Calculated properties

Compound	Space group	System	Functional	Remark	Result	lab value
B2 HfCo	Pm-3m	-	r²SCAN+rVV10	-	volume 16 Å³/atom	volume = 15.84 Å³/atom (diffraction)
Ca6PbN2Se	Fm-3m	(110) face	DFT (r2SCAN)	-	ionization energy 2.1 eV	-
lutetium copper telluride LuCuTe2	P3m1	(0001) face	DFT (r2SCAN)	may be polar	surface energy 0.2 J/m2	-
half-Heusler MnNiAs	-	-	DFT (r2SCAN)	-	shear modulus 50 GPa; Young's modulus 132 GPa	-
SmB3O6	C2/c	-	hybrid DFT (HSE06)	-	lattice thermal conductivity in its best direction at 300 K by the Boltzmann equation in HSE06 7.35 W/(m K)	-
sodium lutetium sulfide Na2LuS2	P-3m1	-	DFT (r2SCAN)	-	contrast of the reflectance between polarisations at 633 nm 16 points	-
cesium vanadium selenide Cs4VSe4	P-43n	-	DFT (r2SCAN)	-	density 4.01 g/cm³; energy above competing phases -19 meV/atom; cohesive energy 3.26 eV/atom	-
Rb2In6As4Se	Fmm2	-	r²SCAN+rVV10	-	bulk modulus 39 GPa	-
sodium cobalt arsenide NaCoAs	P4/nmm	-	DFT (r2SCAN)	-	volume 17 Å³/atom	-
Zr3NiRuRhIn3	P-6	-	DFT (r2SCAN)	-	formation energy -0.5 eV/atom	-
LaYSb2Se6	P21/c	gap: HSE06, wavelength: 1310, height: 262	r²SCAN with the gap of HSE06, with independent particles	-	highest principal refractive index at 1310 nm 3.36	-
Fe5RhO9	P3c1	-	DFT (r2SCAN)	-	formation energy -1.5 eV/atom	-
zirconium tungsten rhenium nitride ZrWRe2N6	Ama2	temperature: 300	Boltzmann equation in PET-MAD, on a structure that the potential relaxed and DFT didn't	-	share of the lattice thermal conductivity that is tunnelling between modes at 300 K by the Boltzmann equation in a learned potential 0.46 %; share of the heat-carrying phonons' scattering that is by four-phonon collisions at 300 K by the Boltzmann equation in a learned potential 3.4 %; free path beyond which half of the heat is carried at 300 K by the Boltzmann equation in a learned potential 97.5 nm; lattice thermal conductivity along a at 300 K by the Boltzmann equation in a learned potential 17.28 W/(m K); lattice thermal conductivity along b at 300 K by the Boltzmann equation in a learned potential 43.33 W/(m K); lattice thermal conductivity along c at 300 K by the Boltzmann equation in a learned potential 46.00 W/(m K)	-
magnesium nickel manganese oxide Mg8Ni3Mn2O13	Cm	(311) face	r²SCAN+U	-	surface energy 1.0 J/m2	-
Rb3Bi2SbF12	Pna21	-	DFT (r2SCAN)	-	density 5.60 g/cm³; energy above competing phases 27 meV/atom; cohesive energy 3.85 eV/atom	-
scandium sulfide Sc2S3	C2/m	(100) face	DFT (r2SCAN)	-	surface energy 0.4 J/m2	-